formula; space group; case; expt.; theory; result
KSrCO₃F; P6̄m2; -; size of the birefringence = 0.1049 (at 1064 nm, refractive indices measured at five wavelengths); DFT (PBE); "lowest optical phonon frequency at Γ (imaginary shown as negative) 67.86 1/cm; average high-frequency dielectric constant 2.309; mean long-wavelength refractive index 1.519; linear birefringence (e-ray index minus o-ray index) -0.118"
ordered CdS₀.₅Te₀.₅; P3m1; +3% isotropic strain within the (0001) plane; -; PBE+D4; lowest optical phonon frequency at Γ (imaginary shown as negative) 30.06 1/cm